Benchmark for C18H10Cl2N2O2 (P-1)

Volume. Calculations give 10.15 Å³/atom with r²SCAN+rVV10. Measurements give 11.19 Å³/atom (293 K, diffraction) and 10.65 Å³/atom (diffraction).